Calculated properties

Calculations on the (10-12) surface of TiWC2 in P63/mmc with DFT-r2SCAN yield a surface energy per unit area of 3.02 J/m^2.

Calculations on AlZn$_3$AsS$_3$ in Pmn2$_1$, orthorhombic with DFT-r2SCAN yield an elastic shear modulus of 36 GPa and an E-modulus of 92 GPa.

Calculations on Mg$_3$SeS$_2$ in Cmcm, orthorhombic with derived from a search for surface states (r²SCAN+rVV10) (remark: may differ on a face or cut of like energy) yield a semi-local surface gap normalised to the bulk value, E$_g$,surf/E$_g$,bulk of 85 %.

Measurements on VB2 (P6/mmm) find a volume of 7.82 Å³/atom (diffraction). With DFT-r2SCAN, we obtain for VB$_2$ (vanadium diboride) in I4$_1$/amd, tetragonal an atomic volume of 7.8 A^3/atom.

With r²SCAN+D4, we obtain for Nb$_9$HfC$_2$P$_7$SBr in R3m, rhombohedral a ρ$_{calc}$ of 6.82 g/cm^3, a ΔE vs. competing phases of 30 meV atom⁻¹ and a density of states at the Fermi energy of 0.23 per eV per atom.

With DFT-r2SCAN, we obtain for a neutral carbon-site vacancy in WZr$_2$C$_3$ in C2/m, monoclinic a neutral vacancy formation energy E$_f$ for the highest-electronegativity element of 0.30 eV and a total magnetic moment difference (cell with one vacancy minus perfect cell) of 0.00 Bohr magnetons.

With DFT-HSE06, we obtain for ordered CdGe$_{0.5}$Si$_{0.5}$N$_2$ in Pc, monoclinic an enthalpy of formation of -0.30 eV per atom.

Calculations on MgYCaLiS$_4$ in P2/m, monoclinic with r²SCAN+rVV10 yield an enthalpy of formation of -2.10 eV per atom.

Calculations on RbLaSe2 in R-3m with the study of doping limits (r²SCAN+rVV10, against HSE06's band edges) yield a Fermi-level limit for hole doping, measured upward from the top of the valence band of 0.40 eV and an upper limit of the Fermi level under n-type doping, measured down from the CBM of -0.36 eV.

Calculations on Ta3Ge2C2 in P63/mmc with DFT-r2SCAN yield a calculated E$_{gap}$ of 0.00 eV.

With DFT-r2SCAN, we obtain for ordered Sn$_{0.125}$Si$_{0.875}$ in P$\bar{4}$3m, cubic an atomic volume of 21.7 A^3/atom.

With DFT-r2SCAN, we obtain for RbHf4N5 in P63/mmc an atomic volume of 13.3 A^3/atom.

Calculations on Na$_6$AlB$_{29}$N$_{26}$H$_{18}$ in P3, trigonal with r²SCAN+rVV10 yield a ρ$_{calc}$ of 1.82 g/cm^3, a ΔE vs. competing phases of 52 meV atom⁻¹ and a cohesive energy of the solid of 5.50 eV per atom.

Calculations on GaCu$_2$S$_3$ in Cc, monoclinic with DFT-r2SCAN yield an enthalpy of formation of -0.57 eV per atom.

Calculations on PbCdMo$_4$B$_4$ in I$\bar{4}$2m, tetragonal with DFT-r2SCAN yield a calculated E$_{gap}$ of 0.00 eV.

With DFT-r2SCAN, we obtain for Zr$_4$PtC$_2$Cl$_3$ in C2/m, monoclinic a net magnetization of 0.00 μ_B/atom.

Calculations on AlCuCa in Imma, orthorhombic with DFT-r2SCAN yield an enthalpy of formation of -0.26 eV per atom.

Calculations on SnTi$_{16}$Sr$_{15}$O$_{48}$ in Cm, monoclinic with DFT-HSE06 yield an atomic volume of 11.9 A^3/atom.

With r²SCAN+rVV10, we obtain for a (12$\bar{3}$2) slab of Tl$_3$AsSe$_3$ (thallium arsenic selenide) in R3m, rhombohedral a surface energy per unit area of 0.34 J/m^2.

Calculations on Mo3(P2O7)2 in P1 with r²SCAN+U yield a maximum local magnetic moment of 2.48 Bohr magnetons, a magnetic polarization J of 0.00 T and an E(lowest non-FM order) − E(FM) of -2 meV per magnetic atom.

Calculations on MoNi10B3 in Fm-3m with DFT-r2SCAN yield a ρ$_{calc}$ of 8.54 g/cm^3, a ΔE vs. competing phases of 52 meV atom⁻¹, a cohesive energy of the solid of 5.23 eV per atom and a density of states at the Fermi energy of 0.56 per eV per atom.

With r²SCAN+rVV10, we obtain for ordered Hg$_{0.5}$Zn$_{0.5}$BeTe$_2$ in P222$_1$, orthorhombic an atomic volume of 26.4 A^3/atom.

Calculations on V3O7 in C2/m with DFT-r2SCAN yield an atomic volume of 11.6 A^3/atom.

Calculations on Zr4ON3 in Pm-3m with DFT-r2SCAN yield an enthalpy of formation of -2.08 eV per atom.